Pb5CdTe6 (C2/m) by SevenNet-0 (machine-learned potential) → average volume per atom 34.3 Å³/atom
PtPdNi2Si4 (Pm), +1.6% biaxial strain in the (010) plane by PBEsol → density of states within about 0.2 eV of the Fermi energy 0.286 states/eV per atom, ⟨σ∥⟩ (tension positive) 2.937 GPa
NbOBrI, 2D sheet by PBEsol → electron affinity 4.39 eV
WMoS4, sheet by LDA (VWN) → calculated direct gap Eg,dir 1.710 eV
InGaAl2Sb4 (Pmm2), at 3 GPa by PBE → orientationally averaged effective hole mass (harmonic average) 0.106 m0
hexagonal cesium magnesium bromide CsMgBr3 (P6_3/mmc) by PBEsol (remark: without LO-TO splitting) → highest Γ-point phonon frequency 329 cm⁻¹
Ru3Sb4 (C2/m), +2.25% uniaxial strain along [010], other dimensions held by PBEsol → density of states within about 0.2 eV of the Fermi energy 0.581 states/eV per atom, E_strained − E_unstrained 6.305 meV per atom, uniaxial stress (+ tensile, − compressive) 4.692 GPa
tetragonal aluminum gallium phosphide AlGa2P3 (I-4m2), biaxially strained by +2% in the (001) plane by PBEsol → calculated electronic band gap 1.25 eV
orthorhombic Ag-Al compound AgAl (Pmmn), +2.4% biaxial strain parallel to (010), zero out-of-plane strain by PET-MAD-S 1.6 (machine-learned potential) → E_strained − E_unstrained 11.54 meV per atom, ⟨σ∥⟩ (tension positive) 4.429 GPa
hexagonal Au-Cu-Sn compound AuCuSn2 (P-6m2) by PBE → lattice parameter a 4.310 angstrom, unit-cell parameter c 10.71 angstrom, theoretical density 9.596 g/cc, average nearest-neighbor distance 2.687 angstrom
BaAlBO3F2 (P-62c), +0.75% uniaxial strain along [0001] by PET-OMAD-S+D3(BJ) (machine-learned potential) → average volume per atom 11.7 Å³/atom [observed: unstrained BaAlBO3F2 (P63/m): volume 12.12 Å³/atom (diffraction)]
hexagonal ordered W0.75Mo0.25S2 (P-6m2), +0.5% uniaxial deformation along [1-100] by GFN1-xTB (tight binding) → average volume per atom 17.2 Å³/atom
tetragonal ordered GeZr0.5Hf0.5O3 (P4/mmm) by PBE → formation energy -2.12 eV/atom
orthorhombic potassium thallium aluminum chloride KTlAl2Cl8 (Cmmm) by vdW-DF-cx → calculated electronic band gap 3.72 eV
aluminum nitride AlN, +1% biaxial strain parallel to (10-10), zero out-of-plane strain by PW91 → orientationally averaged effective hole mass (harmonic average) 0.649 m0, E_strained − E_unstrained 2.829 meV per atom, ⟨σ∥⟩ (tension positive) 4.501 GPa
trigonal platinum rhenium selenide PtReSe4 (P3m1), under 4.5 GPa by rev-vdW-DF2 → average volume per atom 19.9 Å³/atom
magnesium aluminum hydride MgAl2H8, 2D sheet, both in-plane lattice constants changed by +1.5% by r2SCAN → average electron effective mass 0.40 m0
orthorhombic Fe-Co-Pd-Mn compound FeCoPdMn (Pmmm) by PBEsol → magnetic moment per atom 2.15 μ_B/atom
tetragonal ordered PbZr0.5Ti0.5O3 (P4/mmm) by PBE (remark: doubtful: the differences between the cells may be largely numerical noise or rounding) → orientationally averaged effective hole mass (harmonic average) 0.465 m0
Ti2VCN2 (C2), C2 order by GFN1-xTB (tight binding) → average volume per atom 8.7 Å³/atom
zinc-blende PbS by r2SCAN → average volume per atom 35.9 Å³/atom [observed: PbS (Fm-3m): volume 25.91 Å³/atom (150 K, diffraction)]
β-pyrochlore Os2CsO6 by r2SCAN+D3(BJ)+SOC → average volume per atom 14.5 Å³/atom
CuPt-ordered In0.5Ga0.5P, +1.5% uniaxial deformation along [0001] by GLLB-SC → average electron effective mass 0.11 m0 [observed: In0.5Ga0.5P (partially ordered, R3m): electron mass 0.08 m_e (film, from linear shift of interface free-electron to acceptor line in GaAs/In0.5Ga0.5P heterostructure, magneto-photoluminescence)]
trigonal potassium nickel vanadium oxide K3NiV2O8 (P-3m1) by PBE+U → maximum spin magnetic moment on a single atom 1.810 μ_B